GaAlN2(010) surface (Cm, No. 8), t_film = 7.9 Å
functional: GGA-PBE
conduction band minimum below the vacuum level: 3.6 eV

In2Sb6Se6Te5S, nanosheet
functional: HSEsol
conduction band minimum below the vacuum level: 4.8 eV

SnGe2SSe2(11-20) surface (P3m1, No. 156), t_film = 5.9 Å
functional: GGA-PBEsol
conduction band minimum below the vacuum level: 4.2 eV

Li4CaMgSi2(11-20) surface (R3m, No. 160), t_film = 6.7 Å
functional: GGA-PBEsol
conduction band minimum below the vacuum level: 3.3 eV

PbCdTe2 (R-3m), (11-20) surface, 8.8 Å film
functional: GGA-PBEsol
conduction band minimum below the vacuum level: 4.3 eV

ilmenite-type LiNbO3(0001) surface, t_film = 14.2 Å
functional: PBE+D2
conduction band minimum below the vacuum level: 2.7 eV
expt.: LiNbO3 (R3c): electron affinity = 1.5 eV

Zn4S3Se (P3m1), (11-20) surface, 9.6 Å film
functional: GGA-PBEsol
conduction band minimum below the vacuum level: 3.6 eV

In2SeS (R3m, No. 160), nanosheet, 3-layer-thick film
functional: BLYP+D3(BJ)
remark: doubtful
conduction band minimum below the vacuum level: 5.0 eV

Na3In2CoO6(010) surface (C2/m, No. 12), t_film = 9.4 Å
functional: HSE06
conduction band minimum below the vacuum level: 2.8 eV

CaHfNP(11-20) surface (R3m, No. 160), t_film = 3.5 Å
functional: LDA
conduction band minimum below the vacuum level: 2.8 eV

anatase HfO2 (I41/amd), (110) surface, 4.2 Å film
functional: AM05
conduction band minimum below the vacuum level: 2.1 eV
expt.: HfO2 (phase not stated): electron affinity = 2.7 eV

In2GaP2As (Imm2), (010) surface, 12.3 Å film
functional: GGA-PBEsol
conduction band minimum below the vacuum level: 4.1 eV

ε-InSe (P-6m2), sheet, 2 layers
functional: r²SCAN
conduction band minimum below the vacuum level: 4.5 eV
expt.: InSe (layered, R3m): electron affinity = 4.45 eV (few layers)

YScInN3 (P3m1), (11-20) surface, 10.1 Å film
functional: GGA-PBE
conduction band minimum below the vacuum level: 2.7 eV

PbSnSSe (R3m), (11-20) surface, 6.4 Å film
functional: r2SCAN+rVV10
conduction band minimum below the vacuum level: 3.9 eV

CrSiTe3 (R-3, No. 148), nanosheet, 2-layer-thick film
functional: PBE+D3(BJ)
conduction band minimum below the vacuum level: 4.5 eV

scheelite-type AgReO4(001) surface, t_film = 5.8 Å
functional: r²SCAN
conduction band minimum below the vacuum level: 5.1 eV

InGaAl2N4(100) surface (I-4, No. 82), t_film = 11.5 Å
functional: HSE06@PBE
conduction band minimum below the vacuum level: 4.2 eV

zircon ThGeO4(110) surface, t_film = 12.8 Å
functional: r2SCAN+D3(BJ)
conduction band minimum below the vacuum level: 3.1 eV

β-Si3N4(0001) surface (P63/m, No. 176), t_film = 4.4 Å
functional: PBE0@PBE
conduction band minimum below the vacuum level: 3.8 eV
expt.: Si3N4 (amorphous): electron affinity = 2 eV

Zn5S3SeTe (Imm2), (100) surface, 3.9 Å film
functional: LAK
conduction band minimum below the vacuum level: 3.0 eV

YNbO4(001) surface (P2/c, No. 13), t_film = 5.3 Å
functional: HSE06@PBE
conduction band minimum below the vacuum level: 2.4 eV

CuPt-type InAlP2(11-20) surface, t_film = 8.0 Å
functional: PW91
conduction band minimum below the vacuum level: 4.0 eV

PTaC2 (R3m), (11-20) surface, 6.1 Å film
functional: GGA-PBEsol
conduction band minimum below the vacuum level: 3.9 eV

BC8 Si(001) surface, 6.7 Å layer with hydrogen surface passivation
functional: optB86b-vdW
conduction band minimum below the vacuum level: 3.8 eV

Ga3PSb2(100) surface (Imm2, No. 44), t_film = 8.3 Å
functional: HSE06@PBE
conduction band minimum below the vacuum level: 3.7 eV

BN, Si at the N position in a sheet, 1 of 16 replaced
functional: HSE06@PBE
remark: doubtful
conduction band minimum below the vacuum level: 4.0 eV

rocksalt CaTe(110) surface, t_film = 6.7 Å
functional: HSE06
conduction band minimum below the vacuum level: 2.7 eV
expt.: CaTe (Fm-3m): electron affinity = 3.53 eV (temperature dependence of conductivity and thermionic emission)

stishovite (SiO2) (P42/mnm, No. 136), (110) surface, t_film = 11.9 Å
functional: GGA-PBE
conduction band minimum below the vacuum level: 4.1 eV
expt.: SiO2 (phase not stated): electron affinity = 0.9 eV

Ba3P4(010) surface (Fdd2, No. 43), t_film = 13.8 Å
functional: GGA-PBE
conduction band minimum below the vacuum level: 2.3 eV

CdAs(010) surface (Pbca, No. 61), t_film = 3.9 Å
functional: HSE06@PBE
conduction band minimum below the vacuum level: 3.5 eV

SnSSe (P3m1, No. 156), nanosheet, 1 layer thick
functional: LDA
remark: doubtful
conduction band minimum below the vacuum level: 5.6 eV